AgCuCdGeSe2S2 (C2)
functional: AM05+U
V/N: 22.6 Å³ per atom

RbCsAg$_{3}$AuSb$_{2}$ (#8)
functional: r²SCAN+SOC
V/N: 37.6 Å³ per atom

NbV$_{2}$Mo (#216)
functional: GGA-PBEsol
V/N: 14.7 Å³ per atom

BaPt$_{3}$ (#166), uniaxial strain ε = -4.5% along [11$\bar{2}$0]
functional: r²SCAN+SOC
V/N: 23.9 Å³ per atom

WVTe$_{4}$ (#38)
functional: r²SCAN+rVV10
V/N: 25.9 Å³ per atom

delafossite LaCuO2 (R-3m)
functional: MS1
V/N: 18.2 Å³ per atom
observed: volume 18.10 Å³/atom (diffraction)

Li2Hg2PSb (R3m)
functional: SevenNet-0 (machine-learned potential)
remark: doubtful: it relaxed to a cell whose proportions differ from the given one's by over 8%
V/N: 22.8 Å³ per atom

Ag$_{2}$SbAlTe$_{4}$ (#82)
functional: GGA-PBEsol
V/N: 32.8 Å³ per atom

Ir$_{2}$Pt (#71)
functional: PET-OMAD-S (machine-learned potential)
V/N: 14.3 Å³ per atom

PdRhIn2 (Fm-3m)
functional: BEEF-vdW
V/N: 17.8 Å³ per atom

Nb$_{2}$Se$_{5}$ (#43)
functional: GGA-PBEsol
remark: doubtful
V/N: 29.1 Å³ per atom

Y$_{2}$LuF$_{3}$Br$_{6}$ (#12)
functional: r²SCAN+rVV10
V/N: 27.8 Å³ per atom